DFT results

NaSrPbLaTi4O12 in P-42m / MACE-MPA-0 (machine-learned potential) / maximum zone-centre phonon frequency ω_max of the modelled cell: 789.4 cm^-1
HfZrTi4N6 in Pm / PBE (remark: doubtful: it includes the strain energy of another functional's geometry) / formation energy referenced to the P2/m phases of ZrTi2N3 and HfTi2N3: -1.070 meV/atom
ZrTiN2 in C2/m, (010) surface, 9.3 Å film / PBEsol / workfunction: 2.76 eV
InGa2Al3N6 in Pm, neutral interstitial Ga, 24-site supercell, all Δμ = 0 relative to the elemental phases / LDA (remark: doubtful: it includes the strain energy of another functional's geometry) / E_f: 7.74 eV
ZrPtSi in F-43m / PBE / cell volume per atom: 19.2 Å³/atom; vs measured: ZrPtSi (Pnma): volume 16.17 Å³/atom (295 K, diffraction)
BiIr2NbS8, neutral vacancy on the Ir sublattice (site 2 of 2) in a sheet, supercell of 36 atoms / PBEsol / electron affinity (EA): 5.52 eV
Na3HF2 in C2/m / PBE / calculated band-gap energy: 4.22 eV
tetradymite-type Sb2SeTe2, nanosheet, N = 3 layers / HSE06 / ionization energy: 4.80 eV
(110)-oriented CsCl-type ScCd surface, d_slab = 9.9 Å / PBE / workfunction: 3.83 eV
(110)-oriented zinc-blende gallium monophosphide surface, d_slab = 5.8 Å / HSE06@PBE / calculated minimum vertical band gap: 1.548 eV; vs measured: bulk GaP (F-43m): smallest direct gap 2.78 eV (E0 end point of the alloy series)
SbAs2P in Pm / PW91 / cell volume per atom: 24.9 Å³/atom
ScInGaN3 in P3m1, substitutional Zn on the Ga site, 1-in-4 replacement / r2SCAN (remark: doubtful: it includes the strain energy of another functional's geometry) / substitution energy: 2.29 eV
Ti2NbVO8 in P1, neutral H interstitial, 36-atom cell / HSEsol (remark: doubtful) / total spin magnetic moment of the cell: 7 μB
rock-salt NaCl in Fm-3m, (001) surface, 8.4 Å film / PBEsol / surface energy per unit area: 0.17 J m⁻²; vs measured: surface energy 0.3 J/m² ((001) face, extrapolated to 0 K, cleavage or contact angle)
yttrium hypocarbide electride in R-3m / PBEsol / density of states within about 0.2 eV of the Fermi energy: 0.915 states/eV per atom / avg. Fermi velocity v_F: 2.229 10⁵ m/s
rock-salt hafnium(III) nitride in Fm-3m, neutral interstitial N, supercell of 32 atoms / PBE / density of states within about 0.4 eV of the Fermi energy: 0.292 states/eV per atom
GeSi4C in Imm2, (010) surface, 3.6 Å film / LDA / density of states within about 0.2 eV of the Fermi energy: 0.370 states/eV per atom
ordered In0.5Ga0.25Al0.25N in I-4, substitutional Cd on the Ga site, 1-in-4 replacement / PBE+D3(BJ) (remark: doubtful) / total spin magnetic moment of the cell: 0.334 μB / largest atomic spin magnetic moment: 0.092 μB
MnFe2Ni2 in I4mm, Co substituting for Fe (next to 8 Fe and 4 Mn), 10% Co / PBE (remark: doubtful) / density of states within about 0.4 eV of the Fermi energy: 1.373 states/eV per atom
(100)-oriented γ-TiCu surface, d_slab = 10.9 Å / PBE / density of states within about 0.2 eV of the Fermi energy: 0.874 states/eV per atom
Ni3Cl5Br in Cm, nanosheet, N = 2 layers / rev-vdW-DF2 (remark: doubtful) / ionization energy: 6.50 eV
(110)-oriented ordered Ta0.5Nb0.5C surface in P4/mmm, d_slab = 8.9 Å / PBEsol / nearest-neighbor distance averaged over all atoms: 2.128 angstrom / height difference between the highest and lowest nuclei in the film: 6.760 angstrom / shortest interatomic distance: 2.041 angstrom
ordered W0.75Mo0.25B2 in P3m1, neutral vacancy on the B sublattice (site 8 of 8), 48-site supercell, all Δμ = 0 relative to the elemental phases / PBEsol / E_f: -0.40 eV
MgZn2S3 in Cm / optB88-vdW / calculated band-gap energy: 2.35 eV
SiGe in R-3m, As substituting for Ge, 1 in 14 / PBEsol / unit-cell parameter a: 3.925 angstrom / c-axis lattice parameter: 19.26 angstrom / average distance from the impurity site to the 4 nearest atoms: 2.460 angstrom / ΔV/V (per-atom volumes): -0.149 %
Cd3SSe2 in P-3m1, neutral Se-on-S antisite, 24-atom cell / PBE+D3(BJ) / density of states within about 0.4 eV of the Fermi energy: 0.140 states/eV per atom
blue gold (AuIn2), (110) slab, d_slab = 11.6 Å / PBEsol / surface energy per unit area: 0.73 J m⁻²
B20 cobalt monosilicide, neutral vacancy on the Si sublattice, 32-atom simulation cell, Si-rich chemical potentials / MACE-MPA-0 (machine-learned potential) / E_f: 1.86 eV
(10-10)-oriented CoAg surface in R-3m, d_slab = 4.7 Å / LDA / density of states within about 0.2 eV of the Fermi energy: 1.536 states/eV per atom / spin polarization ratio near the Fermi energy: -79.58 % / largest atomic spin magnetic moment: 1.893 μB
Cu2FeGeS4 in Fmm2, substitutional Li on the Fe site, 1-in-4 replacement / PBE / unit-cell parameter a: 7.572 angstrom / b-axis length: 7.549 angstrom / c-axis lattice parameter: 10.62 angstrom / average distance from the impurity site to the 4 nearest atoms: 2.393 angstrom / ΔV/V (per-atom volumes): 0.369 %
(11-20)-oriented ordered Ga0.2Al0.8P0.8As0.2 surface in R3m, d_slab = 3.9 Å / PBEsol / surface energy per unit area: 0.75 J m⁻²
NaGe2N3 in Cmc21 / PBEsol / unit-cell parameter a: 9.886 angstrom / b-axis length: 5.790 angstrom / c-axis lattice parameter: 5.131 angstrom / calculated density: 4.756 g/cm3 / nearest-neighbor distance averaged over all atoms: 1.915 angstrom / average distance from Na to its 4 nearest neighbors: 2.415 angstrom; vs measured: a = 9.866, b = 5.783, c = 5.122 Å (powder, time-of-flight neutron diffraction, on the paper's own axes)